Simulation summary

formula	space group	method	remark	result	measured
Ba8In	I4/mmm	DFT-r2SCAN	-	formation energy -0.11 eV/atom	-
Sr6Si2NBr	Fm-3m	r2SCAN+rVV10 shifted to the HSE06 gap	-	direct absorption at 589 nm 40 per μm; efficiency of an ideal solar cell 0.5 μm thick by direct absorption 13.4 %	-
tetragonal Ru1 V7	I4/mmm	DFT-r2SCAN	metallic, and in good metals electrons carry most of the heat	bulk over shear modulus 4.33; longitudinal sound speed 6.26 km/s; transverse sound speed 2.63 km/s; mean sound speed 2.97 km/s; Debye temperature 375 K; minimum lattice thermal conductivity 1.1 W/(m K)	-
rhombohedral Au1 Pt1	R-3m	DFT-r2SCAN	-	plasma frequency 6.31 eV; rms Fermi velocity 5.53 ×10⁵ m/s; resistivity times mean free path 7.81 ×10⁻¹⁶ Ω m²; lowest plasma frequency 5.38 eV; highest plasma frequency 6.72 eV; resistivity times mean free path along best axis 6.64 ×10⁻¹⁶ Ω m²	-
cubic Au1 Mn1 Sb1	F-43m	DFT-r2SCAN	-	log moment slope with log volume 0.23; hydrostatic bulk modulus 86.9 GPa	-
triclinic Cl1 Cu1 F2	P-1	r2SCAN+rVV10	-	mean Bader charge (Cu) 1.38 e; mean Bader charge (Cl) 0.02 e; mean Bader charge (F) -0.70 e	-
monoclinic Pd1 Se1 Te1	P21/m	DFT-r2SCAN	-	mean Bader basin volume (Pd) 17.3 Å³; mean Bader basin volume (Te) 26.7 Å³; mean Bader basin volume (Se) 24.2 Å³	-
trigonal Ca1 Mg1 O6 Pu1	P-31c	r2SCAN shifted to the HSE06 gap + spin-orbit coupling	-	refractive index at 589 nm (across c) 2.95; refractive index at 589 nm (along c) 2.75	-
triclinic C8H7NO4S	P-1	r2SCAN+rVV10	-	gap slope with pressure -114 meV/GPa; calculated gap slope with log volume 1.51 eV; calculated least direct gap slope with log volume 1.39 eV; hydrostatic bulk modulus 13.3 GPa	-
rhombohedral Br8 Mn3 Rb2	R-3m	DFT-HSE06	-	sizes of the largest moments within atomic spheres (Mn) 4.57 μB	-
monoclinic N2 S1 Te2 Y4	C2/m	DFT-r2SCAN	-	mean electron effective mass 0.77 m_e	-
tetragonal Fe1 Pd2 Ti1	P4/mmm	DFT-r2SCAN	-	mean Bader charge (Ti) 1.44 e; mean Bader charge (Fe) 0.20 e; mean Bader charge (Pd) -0.82 e	-
rhombohedral Se2 Ta1	R-3m	r2SCAN+rVV10	-	volume 22.3 Å³/atom	Se2 Ta1 (P63/mmc): volume = 21.67 Å³/atom (diffraction)
monoclinic Fe3 Ir1 Ni4	C2/m	DFT-r2SCAN	-	electrons per atom (filled shells, Fe 3d) 6.6; band centre from the Fermi level (filled shells, Fe 3d) -3.15 eV; electrons per atom (filled shells, Ni 3d) 8.8; band centre from the Fermi level (filled shells, Ni 3d) -2.31 eV; electrons per atom (filled shells, Ir 5d) 8.1; band centre from the Fermi level (filled shells, Ir 5d) -3.43 eV	-
TaWIr2	P4/mmm	DFT-r2SCAN	-	volume 15.3 Å³/atom	-
orthorhombic Cl2 Cr1 O2 Sc1	Pmm2	r2SCAN+U+rVV10	-	formation energy -2.59 eV/atom	-
rhombohedral Np1 O4 Tm1	R-3m	DFT-r2SCAN	-	mean electron effective mass 7.90 m_e	-
monoclinic La2 Ru2 Zn3	C2/m	DFT-r2SCAN	-	interband ε2 (0.5 eV) 66; interband ε2 (0.75 eV) 44; interband ε2 (1 eV) 33; interband ε2 (1.25 eV) 29; interband ε2 (1.5 eV) 25; interband ε2 (2 eV) 20	-
monoclinic C11H15NO2	P21	r2SCAN+rVV10	-	electrons per atom (filled shells, N 2p) 3.4; band centre from the valence band top (filled shells, N 2p) -3.81 eV	-
LaRhAg	Cmcm	DFT-r2SCAN	-	mean Bader basin volume (La) 21.2 Å³; mean Bader basin volume (Rh) 21.7 Å³; mean Bader basin volume (Ag) 24.1 Å³	-
orthorhombic Au1 Ga1 Te2	Pna21	r2SCAN+rVV10	-	states at the Fermi level per eV per atom of its element (Au 5d) 0.001; states at the Fermi level per eV per atom of its element (Ga 4s) 0.00; states at the Fermi level per eV per atom of its element (Ga 4p) 0.00; states at the Fermi level per eV per atom of its element (Te 5s) 0.00; states at the Fermi level per eV per atom of its element (Te 5p) 0.002	-
Zn3Al2	Fddd	DFT-r2SCAN	-	nearest neighbours (Zn–Zn) 2.66 Å; nearest neighbours (Zn–Al) 2.67 Å	-
triclinic C7H8N2OS2	P-1	r2SCAN+rVV10 shifted to the HSE06 gap	-	calculated onset above band gap 0.32 eV; onset of direct absorption at 10 per μm 2.94 eV; direct absorption at 589 nm 0.00 per μm; efficiency of an ideal solar cell 0.5 μm thick by direct absorption 5.0 %	-
tetragonal Ni2 Sb2 Sc1 Zr1	I-42d	DFT-r2SCAN	-	absorption of a small sphere in water (400 to 700 nm) 7.8 μm²/μm³; absorption of a small sphere in water (700 to 1350 nm) 2.3 μm²/μm³	-